{"compound": "Ga4TeSe2S", "space_group": "Pm", "method": "r2SCAN+D3(BJ)", "V/N [Å3/atom]": 25.5}
{"compound": "InZnNO", "space_group": "Pmc2₁", "method": "HSE06", "V/N [Å3/atom]": 13.7}
{"compound": "Hf₃MgC", "space_group": "Pm3̄m", "method": "PBEsol", "V/N [Å3/atom]": 18.1}
{"compound": "GaRhTiMg", "space_group": "F4̄3m", "method": "LDA", "V/N [Å3/atom]": 14.3}
{"compound": "Ti5Ta", "space_group": "Cmmm", "method": "EAM (force field)", "V/N [Å3/atom]": 17.8}
{"compound": "LuCo2Ge2", "space_group": "I4/mmm", "method": "r2SCAN", "V/N [Å3/atom]": 15.0}
{"compound": "Y2ZrN3", "space_group": "C2/m", "method": "HSE06", "V/N [Å3/atom]": 13.4}
{"compound": "Li₂SiS₃", "space_group": "Cmc2₁", "system": "at 2 GPa", "method": "PBEsol", "V/N [Å3/atom]": 18.4}
{"compound": "C54 TiGe₂", "space_group": "Fddd", "lab value": "volume = 15.97 Å³/atom (diffraction)", "method": "optPBE-vdW", "V/N [Å3/atom]": 16.4}
{"compound": "InBN₂", "space_group": "P4̄m2", "system": "at 4.5 GPa", "method": "r2SCAN", "V/N [Å3/atom]": 9.8}
{"compound": "Sn₆S₅Se", "space_group": "P3̄m1", "method": "HSE06", "V/N [Å3/atom]": 24.9}
{"compound": "Zr₂CSb", "space_group": "R3̄m", "method": "LAK", "V/N [Å3/atom]": 18.8}
{"compound": "InCuC₄N₄", "space_group": "P4̄3m", "method": "SevenNet-0 (machine-learned potential)", "V/N [Å3/atom]": 22.9}
{"compound": "In3PTe2", "space_group": "I4/mmm", "method": "PBEsol", "V/N [Å3/atom]": 26.1}
{"compound": "Cd₃MgSSe₃", "space_group": "R3m", "system": "+2% biaxial strain in the (0001) plane", "method": "HSE06", "V/N [Å3/atom]": 28.1}
{"compound": "Ga₄N₂PAs", "space_group": "R3m", "method": "HISS", "V/N [Å3/atom]": 15.8}